Simulation summary

MgZnSSe (R3m)
functional: r²SCAN
cell volume per atom: 22.8 Å^3/atom

D022 VNi₃
functional: r2SCAN+rVV10
cell volume per atom: 10.8 Å^3/atom
expt.: volume 11.14 Å³/atom (diffraction)

SrCuTeF (P4/nmm), -1.2% uniaxial strain along [100]
functional: LDA
cell volume per atom: 19.1 Å^3/atom

NbPd₂ (Immm)
functional: rVV10
cell volume per atom: 16.4 Å^3/atom

zinc blende HgTe, -2.4% biaxial strain in the (001) plane
functional: Stillinger-Weber (force field)
cell volume per atom: 33.1 Å^3/atom
expt.: unstrained HgTe (F-43m): volume 33.70 Å³/atom (diffraction)

Ba2BN2I (R-3m)
functional: PET-OMAD-S (machine-learned potential)
cell volume per atom: 26.4 Å^3/atom

Ga₂Al₂In₃P₇ (Imm2)
functional: GFN1-xTB (tight binding)
cell volume per atom: 23.5 Å^3/atom

MgHg₄STe₄ (Imm2)
functional: r²SCAN
cell volume per atom: 32.8 Å^3/atom

Sr₃YAl₈ (P3m1)
functional: r2SCAN+SOC
cell volume per atom: 22.6 Å^3/atom

In2Al3P4As (R3m)
functional: GFN1-xTB (tight binding)
cell volume per atom: 23.4 Å^3/atom

GeIBr₂ (C2/m), at 8 GPa
functional: HSE06+D3
cell volume per atom: 27.1 Å^3/atom

LiBa₂AgSb₂ (P-6m2)
functional: LDA
cell volume per atom: 29.5 Å^3/atom

AlBN₂ (P-4m2), at 4 GPa
functional: PET-OMAD-S (machine-learned potential)
cell volume per atom: 7.9 Å^3/atom

In4As3Bi (Amm2)
functional: GFN1-xTB (tight binding)
cell volume per atom: 31.4 Å^3/atom

Sc₃Al₂N₅ (R-3m), +3% biaxial strain in the (0001) plane
functional: HSE
cell volume per atom: 10.6 Å^3/atom

HfPd₅ (Cmmm)
functional: PET-OMat-S (machine-learned potential)
cell volume per atom: 15.9 Å^3/atom